Simulation summary

Within HSE06@PBE, an isolated sheet of SnPtS4 (+2% in-plane biaxial strain) is found to have an IP of 6.86 eV.
Within LAK, Ru2IrNi in P2/m (at 20 GPa) is found to have a D(E) averaged from about 0.2 eV below to about 0.2 eV above EF of 1.093 states/eV per atom and a mean carrier speed at the Fermi energy of 4.283 10⁵ m/s.
Ga3AlP3Sb in Pmm2, no. 25 (at the lattice parameters of Ga3AlAs3Sb) was studied in HSE06+D3(BJ)-ATM, where its calculated direct gap Eg,dir equals 1.444 eV.
vulcanite cupric telluride was studied in r2SCAN+D3(BJ), where its enthalpy of formation equals -0.06 eV atom⁻¹. In experiments on it, the formation enthalpy is -23.5 kJ/mol (give or take 0.016, at 298 K, from the electromotive force of cells).
Within PET-OMat-S (machine-learned potential), Mg7Se2Te5 in R3m, no. 160 is found to have an enthalpy of formation of -0.97 eV atom⁻¹.
Within WC, Mn6AlBSb in P-6, no. 174 (spin-restricted) is found to have a calculated bandgap of 0.00 eV.
Within GGA-PBEsol, α-titanium in P6_3/mmc, no. 194 ((0001) plane strained biaxially by -0.8%) is found to have a calculated bandgap of 0.00 eV. In the lab, unstrained Ti (P63/mmc) shows a band gap of 0 eV (a metal, no gap).
WCo in P-6m2, no. 187 was studied in GGA-PBEsol, where its enthalpy of formation equals 0.22 eV atom⁻¹.
cubic antiperovskite Ca3SnO ((001) plane strained biaxially by -0.75%) was studied in GGA-PBE, where its D_calc equals 3.776 g/cm^3, its nearest-neighbor distance averaged over all atoms equals 2.606 Å, its minimum first-shell coordination distance d_min of O equals 2.401 Å, its d_max from O to its first coordination shell equals 2.431 Å and its out-of-plane strain ε⊥ for the (001) orientation equals 0.495 %.
Within PET-OMAD-S+D3(BJ) (machine-learned potential), Re3S4Cl in P-1, no. 2 ((001) plane strained biaxially by +1.5%) is found to have an E_strain of 3.603 meV per atom and a direction-averaged in-plane stress σip (positive for tension) of 1.922 GPa.
Within MACE-MPA-0 (machine-learned potential), NbWS3Te in P3m1, no. 156 (remark: doubtful: it includes the strain energy of another functional's geometry) is found to have an enthalpy of formation of -0.70 eV atom⁻¹.
Within rVV10, AlPAs2 in P-3m1, no. 164 (at the lattice parameters of AlBAs2) is found to have a calculated bandgap of 0.00 eV.
Within PBE+D3(BJ), B2NP in Pmm2, no. 25 (at 0.5 GPa) (remark: doubtful: the k-points may have missed a band edge, or a crossing of bands) is found to have an electron effective mass of 0.57 m_0.
Sr2ZrTiO6 in P4/mmm, no. 123 (at 15 GPa) was studied in DFT-LDA, where its electron effective mass equals 0.50 m_0.
Y3AlN4 in P3m1, no. 156 (at the lattice parameters of In3AlN4) was studied in GGA-PBEsol (remark: doubtful), where its harmonic mean of the directional hole effective masses equals 4.029 m_0.
Within GGA-PBE, SnSi5C4Ge2 in P3m1, no. 156 ((10-10) plane strained biaxially by +1.5%) is found to have a c of 17.62 Å, a D_calc of 4.182 g/cm^3, a nearest-neighbor distance averaged over all atoms of 2.005 Å, a minimum first-shell coordination distance d_min of Ge of 2.289 Å, a d_max from Ge to its first coordination shell of 2.436 Å and an out-of-plane strain ε⊥ for the (10-10) orientation of -0.795 %.